Calculated properties

Formula	Symmetry	System	measured	Functional	Remark	Result
defect chalcopyrite In2Te4Zn	-	ε_biax = +1.6% in the (001) plane, all other strains zero	-	PBE	-	mean distance to the nearest neighbour 2.759 Å; shortest distance from Te to its first shell of neighbours 2.717 Å; longest distance from Te to its first shell of neighbours 2.865 Å
TaSiC2	P3m1	P3m1 order with 25% unlike pairs	-	RPBE	doubtful: it includes the strain energy of another functional's geometry	formation energy -0.01 eV/atom
SiSn	P6_3/mmc	-	-	r2SCAN	-	elastic constant C13 58.87 GPa; elastic constant C33 120.4 GPa; elastic constant C44 29.97 GPa; Poisson's ratio (Hill average) 0.327; longitudinal speed of sound in a polycrystal 4.364 km/s; transverse speed of sound in a polycrystal 2.212 km/s
willemite-II Si3N4	I-43d	-	-	PBEsol	doubtful	hole mass (harmonic mean over directions) 1.311 m_e
WO3	Pm-3m	-3% uniaxial strain along [110]	unstrained WO3 (P21/c): volume = 13.24 Å³/atom (diffraction)	PBEsol	-	volume 13.6 Å³/atom
FePd	P3m1	-	-	vdW-DF-C09	-	computed band gap 0.00 eV
MoSi2-type AlAu2	-	-	-	r2SCAN	-	density of states within about 0.2 eV of the Fermi level 0.222 states/eV per atom; mean Fermi velocity 12.37 10⁵ m/s
C2CuFeO6	R-3	-	-	r2SCAN	-	largest spin moment on one atom 3.819 μB